How well do first-principles methods describe C5H6N4O (P21/c)?

Volume
- calculated, r²SCAN+rVV10: 8.77 Å³/atom
- measured: 9.53 Å³/atom (120 K, diffraction)
- measured: 9.28 Å³/atom (100 K, diffraction)